| Compound | Symmetry | System | Theory | Volume [Å³ per atom] | experiment |
|---|---|---|---|---|---|
| AlGeTaO6 | #102 | +1% uniaxial strain along [001] | r2SCAN | 10.0 | - |
| SnO2 | Fd-3m | - | r2SCAN | 14.9 | SnO2 (P42/mnm): volume = 11.91 Å³/atom (diffraction) |
| AgScLu2O6 | #2 | - | PBEsol | 12.2 | - |
| BaTa2Se2S4 | Cm | at 1 GPa | HSE06 | 27.3 | - |
| Li8Ag | I4/mmm | - | PET-OMAD-S (machine-learned potential) | 18.2 | - |
| Ta5Cr2 | C2/m | - | r2SCAN+rVV10 | 16.0 | - |
| BiSnPd2Au2 | #63 | - | r2SCAN | 20.0 | - |
| MgY2O4 | Cmce | - | PBEsol | 12.1 | - |
| scotlandite (PbSO3) | - | - | PBEsol | 14.5 | volume = 14.77 Å³/atom (diffraction) |
| GaNaSbH | #186 | - | r2SCAN | 21.9 | - |
| Nb2CoLaO7Br | #123 | - | PBEsol | 14.6 | - |
| BaMn2PSb | I4mm | spins alternating (001) planes | PBEsol | 20.5 | - |
| FeMnGe2 | #123 | P4/mmm order with 33% unlike pairs | PET-OMat-S (machine-learned potential) | 12.3 | - |
| NbS | P-6m2 | - | PBEsol | 15.2 | volume = 15.55 Å³/atom (diffraction) |
| Pd3Si4 | #12 | -1% biaxial strain in the (001) plane | PET-OMat-S (machine-learned potential) | 15.8 | - |
| Ta5W2 | R-3m | - | PBEsol | 17.0 | - |
| YYbO4 | #8 | - | MACE-MPA-0 (machine-learned potential) | 13.4 | - |
| SnGa4Se8 | #160 | - | r2SCAN | 23.8 | - |
| C6H18BGaO | #14 | at 2 GPa | r2SCAN+D3(BJ) | 7.4 | C6H18BGaO (P21/c) at ambient pressure: volume = 9.26 Å³/atom (190 K, diffraction) |
| HgCuNaSiS4 | #82 | - | HSE06 | 21.7 | - |
| Ca2Se3 | #2 | - | PET-OMAD-S (machine-learned potential) | 25.5 | - |
| SnTaS2Se2 | #164 | - | rVV10 | 23.2 | - |
| ZnCo2W | #123 | - | r2SCAN-L | 12.3 | - |
| La2PAs | P4/mmm | - | r2SCAN | 28.8 | - |